Computed values

- V6O7 (Fm-3m): r2SCAN volume 9 Å³/atom
- LiInSi2N4 (I-4), temperature: 300: HSE06 lattice thermal conductivity along c at 300 K by the Boltzmann equation in HSE06 32.46 W/(m K)
- ordered GeTe0.75Se0.25 (P6_3mc): r2SCAN+rVV10 lattice thermal conductivity along a at 300 K by the Boltzmann equation in r2SCAN 4.62 W/(m K), lattice thermal conductivity along b at 300 K by the Boltzmann equation in r2SCAN 4.62 W/(m K), lattice thermal conductivity along c at 300 K by the Boltzmann equation in r2SCAN 0.82 W/(m K), free path beyond which half of the heat is carried at 300 K by the Boltzmann equation in r2SCAN 47.3 nm, mean lattice thermal conductivity with one isotope of each element at 300 K by the Boltzmann equation in r2SCAN 3.40 W/(m K), share of the heat-carrying phonons' scattering that is by four-phonon collisions at 300 K by the Boltzmann equation in r2SCAN 5.9 %
- YSiBr5 (P2_1/m): r2SCAN with independent particles and HSE06's gap, at 589 nm birefringence at 589 nm, if that lies below the direct gap 0.157, refractive index at 589 nm, if that lies below the direct gap 1.92
- MgNi3O4 (Pm-3m): r2SCAN shear modulus 112 GPa, Young's modulus 284 GPa
- ordered Mg0.5Zn0.5Br2 (P2/m): r2SCAN net magnetic moment 0.0 μB/atom
- GdFeNi4 (Cmmm), (021) slab: r2SCAN surface energy 2.1 J/m2
- ordered BiOI0.5Cl0.5 (P4/nmm): HSE06 calculated band gap 2.4 eV; vs lab value: BiOI0.5Cl0.5 (alloy, P4/nmm): band gap 1.86 eV (optical absorption edge)
- Ba3IrO6 (C2/m): r2SCAN density 6.91 g/cm³, energy above competing phases -8 meV/atom, cohesive energy 5.25 eV/atom
- hexagonal zinc(II) sulfide: r2SCAN shear modulus 35 GPa, Young's modulus 92 GPa; vs lab value: shear modulus 33.3 GPa (single crystal), Young's modulus 87.3 GPa (single crystal)
- Mg2InH2 (I4/mmm), spin-orbit: if heavy: r2SCAN resistivity at 300 K of a square wire 8 nm wide in r2SCAN, with any correction for spin-orbit coupling 13.7 μΩ cm
- Ta9VO25 (I-4): r2SCAN+U, of the electrons alone, at long wavelengths birefringence 0.085, refractive index 2.174
- TiW3P4 (P-6m2): Meep, on r2SCAN wire-grid extinction ratio at 365 nm 41.7 dB, wire-grid transmittance at 365 nm 63 %
- Ge4SiO4TeSe5 (C222_1): r2SCAN with the gap of HSE06, with independent particles film's extinction coefficient k at 193 nm 1.17, film's refractive index n at 193 nm 2.24
- Cu12Si5O16 (I23): r2SCAN with independent particles and HSE06's gap, at long wavelengths long-wave birefringence by independent particles 0.000, long-wave refractive index by independent particles 1.72
- PbSe4 (P1): r2SCAN+rVV10 shear modulus 11 GPa, Young's modulus 27 GPa